When Ca1 Pb1 Te2 (No. 123) is calculated with vdW-DF3-opt2, the V/N is 33 Å³/atom.
We ran SOGGA on CsRbO2Cl (Cm) and found that its V/N is 28 Å³/atom.
We ran MS-B86bl on Y2Sc4In2PN (I4/mmm) and found that its V/N is 22 Å³/atom.
When S5 Se1 Sn3 (No. 146) (-0.75% uniaxial strain along [11-20]) is calculated with rVV10, the V/N is 24 Å³/atom.
When InGaPBi (P3m1) is calculated with r²SCAN+SOC, the V/N is 29 Å³/atom.
When Al3 Au1 Hf3 Si2 (No. 189) is calculated with r2SCAN meta-GGA, the V/N is 17 Å³/atom.
When Cr1 Hf2 In1 (No. 123) (+0.8% uniaxial strain along [100]) is calculated with HSE03+SOC, the V/N is 19 Å³/atom.
When Tl4SbPBi2 (I-4) is calculated with HSE06 hybrid DFT, the V/N is 36 Å³/atom.
We ran PET-OMat-S (machine-learned potential) on Nb1 Si6 W2 (No. 21) and found that its V/N is 14 Å³/atom.
When Ba1 Co1 La1 S4 (No. 107) is calculated with HSE06 hybrid DFT, the V/N is 23 Å³/atom.
We ran r2SCAN meta-GGA on Hf3 Pd2 Sb6 Ta1 (No. 42) and found that its V/N is 22 Å³/atom.
When Al4 Cd1 P4 Te1 (No. 160) is calculated with r²SCAN+D4, the V/N is 23 Å³/atom.
When MnSn2 (manganese distannide) (No. 58) is calculated with PET-OMat-S (machine-learned potential) (remark: not the ground state), the V/N is 23 Å³/atom. Experimentally, MnSn2 (I4/mcm) has a volume of 20.13 Å³/atom (diffraction).
When ordered Sn0.5Ge0.5 (No. 53) is calculated with DFT-LDA, the V/N is 27 Å³/atom.
We ran mBEEF on Ba (Im-3m) and found that its V/N is 67 Å³/atom. In experiments on it, the volume is 63.44 Å³/atom (300 K, diffraction).
We ran PET-MAD-S 1.6+D3(BJ) (machine-learned potential) on Be1 Se2 Zn1 (No. 8) and found that its V/N is 19 Å³/atom.
When Al3 C3 Ta1 Zr5 (No. 8) is calculated with PET-MAD-S 1.6 (machine-learned potential), the V/N is 17 Å³/atom.
When Cd1 Ni1 Pb1 Ru1 (No. 216) is calculated with DFT-LDA, the V/N is 16 Å³/atom.
We ran mBEEF on Cd1 O6 Sr5 (No. 12) and found that its V/N is 17 Å³/atom.
We ran HISS on Fe1 Rb1 Se2 (No. 119) (remark: not the ground state; doubtful: the cell isn't fully relaxed) and found that its V/N is 29 Å³/atom.
When ZrTaSi (I4/mmm) is calculated with HSEsol, the V/N is 18 Å³/atom.
We ran PET-OMat-S (machine-learned potential) on wurtzite ZnS (P63mc) (at 6 GPa) and found that its V/N is 19 Å³/atom. In the lab, ZnS (P63mc) at ambient pressure shows a volume of 19.81 Å³/atom (diffraction).
We ran TM on Pd4 Ru2 Sc3 Zr3 (No. 139) and found that its V/N is 18 Å³/atom.
When Ta2MoWC3 (R3m) is calculated with PET-OMat-S (machine-learned potential), the V/N is 12 Å³/atom.